DFT results

Task: estimate the DFT-HSE06 result for RaBaPb in Pnma, orthorhombic.
Answer: calculated min. direct gap 0.22 eV, volumetric mass density 6.62 g/cm³ and formation energy ΔEcp relative to the most competing phases 20 meV/atom

Task: estimate the DFT-HSE06 result for TiWB2O8 in I-4m2, tetragonal.
Answer: calculated min. direct gap 3.77 eV and bandgap calculated with spin–orbit coupling (SOC) 3.68 eV

Q: What does DFT-HSE06 give for Pb2SnF6 in Pcc2, orthorhombic?
A: The calculated min. direct gap is 4.54 eV and the bandgap calculated with spin–orbit coupling (SOC) is 4.24 eV.

Q: What does DFT-HSE06 give for Na2TlBi in Fm-3m, cubic?
A: The calculated min. direct gap is 0.46 eV.

Q: What does DFT-r2SCAN give for RbLuF4 in Pmma, orthorhombic?
A: The calculated min. direct gap is 6.29 eV.

Task: estimate the DFT-HSE06 result for stannite Cu2CdSnS4 in I-42m.
Answer: calculated min. direct gap 1.07 eV
When it is measured, the optical gap is 1.37 eV.

Task: estimate the DFT-HSE06 result for NdTaO4 in P21/c (remark: 4f levels left out).
Answer: calculated min. direct gap 5.36 eV

Q: What does DFT (LDA) give for Sr2O(CO3) in Amm2, orthorhombic?
A: The calculated min. direct gap is 2.32 eV.

Task: estimate the DFT-HSE06 result for RbAuH2 in I4/mcm.
Answer: calculated min. direct gap 3.21 eV

Q: What does DFT-HSE06 give for NaBiTi2O6 in P4mm, tetragonal?
A: The calculated min. direct gap is 3.91 eV.
As measured, NaBiTi2O6 (alloy, R3c) has a band gap of 3.26 eV (diffuse reflectance).

Q: What does DFT-HSE06 give for Pb2ScSbO6 in R3, rhombohedral?
A: The calculated min. direct gap is 4.19 eV, the volumetric mass density is 8.35 g/cm³ and the formation energy ΔEcp relative to the most competing phases is 36 meV/atom.

Q: What does DFT-HSE06 give for RbZnAs in P6_3/mmc, hexagonal?
A: The calculated min. direct gap is 1.09 eV.

Task: estimate the r2SCAN+rVV10 result for Sb2O3 in C2/m, monoclinic.
Answer: calculated min. direct gap 3.43 eV
As measured, Sb2O3 (Pccn) has a band gap of 3.32 eV (powder, UV-Vis diffuse reflectance).

Q: What does DFT-HSE06 give for CdZnO2 in I-42d, tetragonal?
A: The calculated min. direct gap is 1.47 eV, the volumetric mass density is 6.25 g/cm³ and the formation energy ΔEcp relative to the most competing phases is 30 meV/atom.

Task: estimate the DFT-HSE06 result for LuGeF7 in P2_12_12_1, orthorhombic.
Answer: calculated min. direct gap 8.27 eV

Q: What does DFT-HSE06 give for RaGaBO4 in I-4, tetragonal?
A: The calculated min. direct gap is 5.50 eV.

Task: estimate the DFT-HSE06 result for Ag2GeS3 in Cmc2_1, orthorhombic.
Answer: calculated min. direct gap 1.83 eV
As measured, it has a smallest direct gap of 2.13 eV (powder, UV-vis diffuse reflectance).

Task: estimate the DFT-HSE06 result for CeThO4 in I41/amd.
Answer: calculated min. direct gap 3.52 eV

Task: estimate the DFT-HSE06 result for K2HfSe3 in C2/m, monoclinic.
Answer: calculated min. direct gap 3.02 eV

Q: What does DFT-HSE06 give for WSe2 in P-6m2, hexagonal?
A: The calculated min. direct gap is 2.01 eV.
In the lab, WSe2 (P63/mmc) shows a smallest direct gap of 1.62 eV (300 K, piezoreflectance).

Q: What does DFT-HSE06 give for wurtzite ZnS in P6_3mc, hexagonal?
A: The calculated min. direct gap is 3.35 eV, the volumetric mass density is 4.05 g/cm³ and the formation energy ΔEcp relative to the most competing phases is -603 meV/atom.
Experimentally, it has a band gap of 3.91 eV (2H, 2 K, gap at Gamma) and a density of 4.09 g/cm³ (wurtzite 2H, X-ray density).

Q: What does DFT-HSE06 give for PbI2 in P42/nmc?
A: The calculated min. direct gap is 2.69 eV.
As measured, PbI2 (hexagonal, P-3m1) has a band gap of 2.3 eV (300 K, direct).

Task: estimate the DFT-HSE06 result for Ba3W2O9 in R-3c, rhombohedral.
Answer: calculated min. direct gap 5.08 eV and bandgap calculated with spin–orbit coupling (SOC) 4.98 eV

Q: What does DFT-HSE06 give for RbAlBr4 in I4_1/a, tetragonal?
A: The calculated min. direct gap is 5.33 eV.